GaAl₂N₃ (100) surface (No. 119), 4.7 Å thick film
functional: HSE06 hybrid DFT
computed lowest direct bandgap: 2.884 eV
observed: GaAl2N3 (alloy, P63mc): band gap 4.87 eV (film, optical transmittance and reflectance)

Pt₂NiCuAl₆ (No. 156), neutral Al-site vacancy (next to 3 Ni and 3 Pt), 30 atoms/cell
functional: r2SCAN meta-GGA
electronic density of states near the Fermi level (within about 0.4 eV): 0.245 states/eV per atom

MgLaSn (P31m), neutral La vacancy, 27-atom cell
functional: HSE06 hybrid DFT
electronic density of states near the Fermi level (within about 0.4 eV): 0.573 states/eV per atom

PbMn2O6 (P-31m)
functional: r2SCAN meta-GGA
remark: not the ground state
magnetic moment: 0.67 μB/atom